Compound; Space group; Case; Theory; Remark; Result; expt.
Zn2SeTe; R3m; -; DFT-r2SCAN; -; min. optical phonon freq. at Γ (imag. as negative) 49.47 cm-1; -
ordered NbAs0.5P0.5; Imm2, orthorhombic; +1% uniaxial strain along [100], other dimensions held; DFT (LDA); doubtful; D(E) averaged from about 0.2 eV below to about 0.2 eV above EF 0.187 states/eV per atom; -
PbCl2; -; 2D form, -0.5% uniaxial strain along a shortest lattice vector; DFT-PBE; -; ionization energy 7.46 eV; -
HfNbSi2C4; P3m1, trigonal; -1.5% uniaxial strain along [0001]; optB88-vdW; -; cell volume per atom 12.9 Å³/atom; -
SnMoS4; Cm, monoclinic; -4.5% biaxial strain in the (100) plane; revPBE; -; D(E) averaged from about 0.2 eV below to about 0.2 eV above EF 0.337 states/eV per atom; -
CoPtGeSi; Pm, monoclinic; -; DFT-PBE; -; D(E) averaged from about 0.2 eV below to about 0.2 eV above EF 0.229 states/eV per atom; -
LaRu3Si2; P6/mmm, hexagonal; -; DFT-PBEsol; -; "lattice parameter along the a axis 5.626 Å; lattice parameter c 3.574 Å; calculated density 8.445 g/cm³; average nearest-neighbor distance ⟨dNN⟩ 2.554 Å"; a = 5.676, c = 3.558 Å (powder XRD at room temperature)
WC-type NbN; -; +2% uniaxial strain along [1-100]; DFT-r2SCAN; -; calculated band gap 0.00 eV; unstrained NbN (phase not stated): band gap = 0 eV (a metal, no gap)